Crystal; Symmetry; System; experiment; Functional; Remark; Result
Hg6S5Te; C2; -; -; r²SCAN; -; formation energy -0.21 eV per atom
V3Rh2Pt; P4/mmm; -; -; r²SCAN; -; bulk modulus 256 GPa
Ta2MnPt9; P4/mmm; -; -; r²SCAN; -; "elastic constant C13 195.0 GPa; elastic constant C33 362.4 GPa; elastic constant C44 133.8 GPa; largest spin moment on one atom 4.396 μB; Poisson's ratio (Hill average) 0.305; longitudinal speed of sound in a polycrystal 4.580 km/s"
MgCdRh8Zn4Ge2; I4/mmm; -; -; SevenNet-l3i5 (machine-learned potential); -; bulk modulus 176 GPa
C5FeO5; C2/c; at 0.5 GPa; -; HSE06+D3; doubtful; hole mass (harmonic mean over directions) 6.219 m_e
Ni3Sn-type Ni3In; -; at 12 GPa; -; HSE; -; net magnetic moment 0.40 μB per atom
ReTe2; P-3m1; -; -; GGA-PBEsol; doubtful: it includes the strain energy of another functional's geometry; energy relative to the trigonal prismatic (2H) structure 80.41 meV/atom
TaCoGe2; P4/nmm; same cell size and shape as HfCoGe2; -; GGA-PBEsol; -; bulk modulus 134 GPa
Ca2TaO3; Immm; at 16 GPa; -; GGA-PBEsol; -; density of states within about 0.2 eV of the Fermi level 0.335 states/eV per atom
Zr2WRu3Si3; Amm2; (001) in-plane biaxial strain of -3%; -; r²SCAN; -; volume 14.7 Å³ per atom
AlB5N6; P3m1; -; -; GW (G0W0 from PBE); -; calculated smallest direct gap 6.542 eV
Ti2CrN3; I4/mmm; (001) in-plane biaxial strain of -1.5%; -; GGA-PBEsol; -; strain normal to the (001) plane 0.697 %
AuNCO; Pm; same cell size and shape as AgNCO; -; rev-vdW-DF2; -; "onset of strong absorption (10 per μm) 1.267 eV; reflectance at 589 nm 29.20 %; refractive index at 589 nm 2.976; extinction coefficient at 589 nm 1.003; refractive index at 193 nm 1.362; extinction coefficient at 193 nm 1.719"
CoZnAl2; Cmcm; -; -; DFT-LDA; -; "density of states within about 0.2 eV of the Fermi level 0.539 states/eV per atom; spin polarisation near the Fermi level -1.37 %; largest spin moment on one atom 0.129 μB"
Cd4SnS4Te; R3m; -; -; GGA-PBEsol; -; "density 6.274 g/cm³; mean distance to the nearest neighbour 2.754 Å; lattice constant a 3.948 Å; lattice constant c 48.48 Å; mean distance from the Cd site to its 6 nearest neighbours 2.765 Å"
C4H12F4O2Se2Sn2; P-1; +1.2% uniaxial deformation along [100]; -; r2SCAN+D3(BJ)-ATM; -; volume 11.9 Å³ per atom
Ga2Se2Te; I41md; (100) in-plane biaxial strain of +0.5%; unstrained Ga2Se2Te (I41md): volume = 28.26 Å³/atom (diffraction); MACE-MPA-0 (machine-learned potential); -; volume 30.3 Å³ per atom
Cr8Ru; I4/mmm; +3% biaxial strain in the (001) plane, other dimensions held; -; MACE-MPA-0 (machine-learned potential); -; "energy relative to the unstrained cell 31.85 meV/atom; mean in-plane stress, positive in tension 13.32 GPa"
Sr3In2O4Te2; R-3m; at 4.5 GPa; -; rVV10; -; "lattice constant a 3.618 Å; lattice constant c 56.55 Å; density 6.309 g/cm³; mean distance to the nearest neighbour 2.653 Å; shortest distance from Sr to its first shell of neighbours 2.521 Å; longest distance from Sr to its first shell of neighbours 2.559 Å"
orthorhombic WP; -; -0.75% uniaxial deformation along [010]; "WP (MnP-type orthorhombic, Pnma): a = 5.722, b = 3.243, c = 6.211 Å (300 K, Pnma setting, powder X-ray diffraction, on the paper's own axes); unstrained WP (MnP type, Pnma): density = 12.06 g/cm³ (direct density measurement)"; r²SCAN; -; "lattice constant a 5.747 Å; lattice constant b 3.245 Å; lattice constant c 6.218 Å; density 12.30 g/cm³; mean distance to the nearest neighbour 2.463 Å; shortest distance from W to its first shell of neighbours 2.463 Å"
WMoSSe3; Pm; -0.8% uniaxial deformation along [010]; -; rev-vdW-DF2; -; "hole mass (harmonic mean over directions) 0.951 m_e; energy relative to the unstrained cell 0.797 meV/atom; uniaxial stress, positive in tension -1.524 GPa"
ordered Cs1.5Na0.5S; P-4m2; -; -; HSE; -; calculated band gap 2.54 eV
Zr3Ni4Ge4; Immm; shear strain of +4.5% between the [100] and [010] directions; -; AM05; -; calculated band gap 0.00 eV
TaPt6Pb; P4/mmm; -; -; GGA-PBEsol; -; lowest optical phonon at the zone centre (negative if imaginary) 39.42 cm⁻¹
Be2Cd2Se3Te; C2; -; -; HSEsol; -; calculated smallest direct gap 2.324 eV
Co6Mg3Al2Si; Immm; at 3 GPa; -; r²SCAN; -; calculated band gap 0.00 eV
In2Bi2Se5; P-3m1; -; -; r2SCAN+rVV10; -; "lattice constant a 4.167 Å; lattice constant c 16.29 Å; density 7.067 g/cm³; mean distance to the nearest neighbour 2.881 Å"
Cs2MoF5; P4/mmm; -; -; MS1; -; net magnetic moment 0.00 μB per atom
FePd2; Pnma; -; -; GGA-PBEsol; -; "lattice constant a 5.359 Å; lattice constant b 3.847 Å; lattice constant c 8.003 Å; density 10.82 g/cm³; mean distance to the nearest neighbour 2.625 Å"
ordered Ta0.5Nb0.5Mo; Pmmm; -; -; MACE-MPA-0 (machine-learned potential); -; formation energy -0.09 eV per atom
BiAs2ScSe2Te4; Pm; -; -; B3LYP; -; calculated smallest direct gap 1.129 eV
InAlO3; Pm-3m; -; -; DFT-LDA; doubtful: it includes the strain energy of another functional's geometry; formation energy -2.16 eV per atom